{"compound": "PbCd2S3", "space_group": "Cmmm", "method": "PET-OMat-S (machine-learned potential)", "volume [Å³/atom]": 26}
{"compound": "Fe3Mn2Ni7", "space_group": "Pmmm, orthorhombic", "method": "DFT (PBE)", "volume [Å³/atom]": 12}
{"compound": "LiRhAl2", "space_group": "Fm-3m, cubic", "system": "+2% (001) biaxial strain", "method": "DFT (PBE)", "volume [Å³/atom]": 14, "measured": "unstrained LiRhAl2 (Fm-3m): volume = 13.35 Å³/atom (diffraction)"}
{"compound": "Ta4VCN4", "space_group": "Cm", "system": "+3% uniaxial strain along [001]", "method": "DFT (PBE)", "volume [Å³/atom]": 11}
{"compound": "double perovskite Cs2AgInF6", "space_group": "Fm-3m", "method": "PET-OMAD-S (machine-learned potential)", "volume [Å³/atom]": 18}
{"compound": "1T-HfSe2", "space_group": "P-3m1, trigonal", "method": "optB88-vdW", "volume [Å³/atom]": 26}
{"compound": "ScAlN2", "space_group": "P3m1, trigonal", "system": "uniaxial [11-20] strain of +1.2%", "method": "DFT (PBE)", "volume [Å³/atom]": 13}
{"compound": "Ta2NbCrN4", "space_group": "P3m1, trigonal", "system": "-0.75% (11-20) biaxial strain", "method": "DFT (PBE)", "volume [Å³/atom]": 12}
{"compound": "PbZrNSb", "space_group": "P3m1, trigonal", "method": "DFT (PBE)", "volume [Å³/atom]": 24}
{"compound": "SrZn2Sb2", "space_group": "P-3m1", "method": "SevenNet-l3i5 (machine-learned potential)", "volume [Å³/atom]": 28, "measured": "volume = 27.06 Å³/atom (diffraction)"}
{"compound": "Ge3Si", "space_group": "C2/m", "system": "-3% biaxial strain in the (001) plane", "method": "Tersoff (force field)", "volume [Å³/atom]": 21}
{"compound": "ZnCdW2O6", "space_group": "R32, rhombohedral", "system": "-1.5% (0001) biaxial strain", "method": "DFT (PBEsol)", "volume [Å³/atom]": 11}
{"compound": "K3ScCl6", "space_group": "Fm-3m, cubic", "method": "BLYP", "volume [Å³/atom]": 33}
{"compound": "Sr2Tl2NP", "space_group": "Pmmm", "system": "at 2 GPa", "method": "DFT (PBEsol)", "volume [Å³/atom]": 26}
{"compound": "NaCuCl2", "space_group": "P4/mmm, tetragonal", "method": "DFT (PBE)", "volume [Å³/atom]": 20}
{"compound": "Sc3GaO6", "space_group": "R3, rhombohedral", "system": "uniaxial [1-100] strain of +2.4%", "method": "DFT (LDA)", "volume [Å³/atom]": 11}
{"compound": "Ca3WO6", "space_group": "R-3, rhombohedral", "method": "CHGNet 0.3.0 (machine-learned potential)", "volume [Å³/atom]": 14, "measured": "Ca3WO6 (P21/c): volume = 12.91 Å³/atom (diffraction)"}
{"compound": "MgCdZn2O4", "space_group": "Imm2, orthorhombic", "method": "MACE-MPA-0 (machine-learned potential)", "remark": "doubtful: it relaxed to a cell whose proportions differ from the given one's by over 8%", "volume [Å³/atom]": 12}
{"compound": "Tl3ScF6", "space_group": "Fm-3m", "method": "SevenNet-l3i5 (machine-learned potential)", "volume [Å³/atom]": 21}
{"compound": "HfTi2C3", "space_group": "C2/m, monoclinic", "system": "uniaxial [100] strain of -1%", "method": "DFT (PBE)", "volume [Å³/atom]": 11}
{"compound": "orthorhombic CrB", "system": "+1.6% (001) biaxial strain", "method": "SevenNet-l3i5 (machine-learned potential)", "volume [Å³/atom]": 9, "measured": "unstrained CrB (Cmcm): volume = 8.55 Å³/atom (diffraction)"}
{"compound": "α-Zr", "method": "DFT (PBE)", "volume [Å³/atom]": 23, "measured": "volume = 23.28 Å³/atom (diffraction)"}
{"compound": "BaCuAlH6", "space_group": "F-43m, cubic", "method": "PET-OMat-S (machine-learned potential)", "volume [Å³/atom]": 12}
{"compound": "In2TeSe", "space_group": "R3m", "method": "r²SCAN+D3(BJ)", "volume [Å³/atom]": 33}